DFT results

AlCdPSe (space group R3m), in the unit cell of CdAlAsSe | DFT-r2SCAN | calculated minimum direct energy gap 1.745 eV
AsLi2PZn2 (space group Cm), uniaxial [100] strain of -1.2% | rev-vdW-DF2 | calculated minimum direct energy gap 0.876 eV
TeO3 (space group R-3c), +3% uniaxial strain along [0001] | RS-DDH | calculated minimum direct energy gap 2.964 eV
wurtzite CSi, +2.25% [11-20]/[1-100] shear strain | DFT-HSE06 | calculated minimum direct energy gap 4.970 eV; vs experiment: unstrained CSi (cubic, F-43m): smallest direct gap = 6.0 eV (300 K)
hexagonal BN, P63/mmc symmetry prior to optimization | DFT-HSE06 | calculated minimum direct energy gap 5.955 eV; vs experiment: BN (hexagonal (layered), P63/mmc): smallest direct gap = 6.42 eV (film, 300 K, photocurrent excitation spectroscopy)
N4Sc2SnZn (space group I-4), in the unit cell of ZnAl2SnN4 | SCAN0 | calculated minimum direct energy gap 5.335 eV
CrVO4-type AlO4P | DFT-HSE06 | calculated minimum direct energy gap 7.418 eV
Cl4H2NaRb (space group I422) | DFT-HSE06 | calculated minimum direct energy gap 6.155 eV
Mg2Pb5S4Se3 (space group R3m) | DFT-HSE06 | calculated minimum direct energy gap 1.110 eV | orientationally averaged effective hole mass (harmonic average) 0.204 m₀
S4Se2Sn2Zr (space group Cm), ε_biax = +0.75% in the (010) plane | r²SCAN50 | calculated minimum direct energy gap 4.088 eV
CaCl4CsRb (space group I4mm) | r²SCANh | calculated minimum direct energy gap 6.465 eV
AlCuMg2Se4 (space group I-42m) | GW (G0W0@HSE06) | calculated minimum direct energy gap 2.982 eV